rhombohedral AlInPSb (R3m), (112̄0) surface, film thickness 6.3 Å by PBE (remark: doubtful: it includes the strain energy of another functional's geometry) -> surface energy 0.4 J/m²
orthorhombic HfO₄Sn (Cmmm), (100) surface, film thickness 10.2 Å by PBEsol -> electron affinity 6.2 eV
monoclinic Pb₆S₅Se (C2/m), (010) surface, film thickness 19.2 Å by PBE -> surface energy 0.4 J/m²
nickeline (AsNi) (P6₃/mmc), (112̄0) surface, film thickness 3.6 Å by revPBE+SOC -> work function 4.5 eV
monoclinic Ga₂O₃, (100) surface, film thickness 18.2 Å by PBEsol -> electron affinity 5.2 eV [experiment: electron affinity = 4 eV (single crystal, (100) face, photoemission spectroscopy)]
alpha-ZrSi (Pnma), Al substituting for Si, under -1.6% of biaxial strain in the (001) plane, 25% Al by LDA -> density of states within about 0.4 eV of the Fermi level 0.379 states/eV per atom
Co3PtPd8Ni4 (R3m) by EAM (force field) -> bulk modulus 184 GPa
InGaAlAs3 (P1), neutral As vacancy (site 1 of 6), 24-atom cell, from the pure elements by PBE -> formation energy 2.7 eV
orthorhombic Al₃SnTiW (Fdd2) by PET-OMAD-S (machine-learned potential) -> volume 19 Å³ per atom
orthorhombic CoNiSi₄ (Pmmn), (100) surface, film thickness 3.8 Å by PBEsol -> work function 4.7 eV
ZrTiO4 (P21/m), (010) surface, 3.8 Å film by SevenNet-0 (machine-learned potential) -> surface energy 0.4 J/m²
trigonal PtS₂ (P3̄m1), isolated sheet, layer count 4 by r2SCAN+rVV10 -> electron affinity 5.0 eV
rhombohedral Al₂GaInO₆ (R3) by r2SCAN+rVV10 -> calculated widest gap near the Fermi level 3.875 eV, calculated gap between filled and empty levels 3.875 eV
hcp Cu (P6₃/mmc), (0001) surface, film thickness 4.1 Å by WC -> density of states within about 0.2 eV of the Fermi level 0.340 states/eV per atom
anti-NiAs-type NNb, (101̄0) surface, film thickness 10.3 Å by LDA (remark: doubtful: it includes the strain energy of another functional's geometry) -> surface energy 2.9 J/m²
cubic AlMnNiSi (F4̄3m) by PBE -> elastic constant C12 151.1 GPa, elastic constant C44 114.7 GPa, largest spin moment on one atom 0.187 μB, Poisson's ratio (Hill average) 0.301, longitudinal speed of sound in a polycrystal 7.071 km/s, transverse speed of sound in a polycrystal 3.775 km/s
half-Heusler HfNiSn (F-43m), Sb substituting for Sn, 1 in 8 by r2SCAN -> substitution energy -0.1 eV
SnGeO4 (I41md), (110) surface, 4.7 Å film by PBE+D3 (remark: doubtful: it includes the strain energy of another functional's geometry) -> surface energy 1.0 J/m²
orthorhombic CoNiSi₂ (Pmc2₁), (010) surface, film thickness 17.2 Å by PBE -> work function 3.8 eV
NiBrI (R3m) by PBE+D3(BJ) -> largest spin moment on one atom 1.257 μB
monoclinic Al₅In (C2/m), neutral In vacancy, 36-atom supercell by revTPSS -> density of states within about 0.4 eV of the Fermi level 0.425 states/eV per atom
trigonal Ba₂F₆Sr (P3̄m1) by PBEsol -> lattice constant a 4.257 Å, lattice constant c 10.41 Å, density 4.841 g/cm³, mean distance to the nearest neighbour 2.560 Å, mean distance from Ba to its 8 nearest neighbours 2.638 Å
trigonal CuMgSb₂Sr (P3m1), Si atom occupying a Sb lattice site (next to 1 Cu and 3 Mg), sublattice concentration 1/12 by PBE (remark: doubtful: it includes the strain energy of another functional's geometry) -> substitution energy 1.4 eV
cubic CNb (F4̄3m), (110) surface, film thickness 8.6 Å by PET-MAD-S 1.6 (machine-learned potential) -> surface energy 2.3 J/m² [experiment: CNb (Fm-3m): mean surface energy = 2.35 J/m²]
monoclinic BCTi₂ (P2₁/m), (100) surface, film thickness 13.1 Å by r2SCAN -> density of states within about 0.2 eV of the Fermi level 0.276 states/eV per atom
orthorhombic AlAs₂Ga₂P (Imm2), (010) surface, film thickness 6.0 Å by SCAN -> ionization potential 5.4 eV
galena (PbS) by PW91 -> calculated smallest direct gap 0.327 eV [experiment: smallest direct gap = 0.41 eV (rocksalt, 300 K, direct)]
monoclinic Al₃Ga₃InN₈Y (Pm) by PBE (remark: doubtful: it includes the strain energy of another functional's geometry) -> energy of mixing from In2Ga3Al3N8 and Y2Ga3Al3N8 in the Pm structure 1.279 meV/atom
Cd2HgZn3Te6 (P3m1), neutral Te-on-Zn antisite (site 1 of 3), 36-atom cell, from the pure elements by PBEsol (remark: doubtful) -> formation energy 2.4 eV
ordered Cd₀.₅Hg₀.₅S, thin (112̄0)-oriented layer, t_film ≈ 8 Å, surface ∥ parent {110}_cubic, outermost S → Te by RPBE+D3 -> ionization potential 4.8 eV
orthorhombic CrO₆W (Imma) by PET-OMat-S (machine-learned potential) (remark: doubtful: it relaxed to a cell whose proportions differ from the given one's by over 8%) -> bulk modulus 38 GPa
trigonal Mg₃SSeTe (P3m1), Sb atom occupying a Mg lattice site (next to 1 S and 3 Se), sublattice concentration 1/12 by SCAN (remark: doubtful) -> net spin moment of the cell 1 μB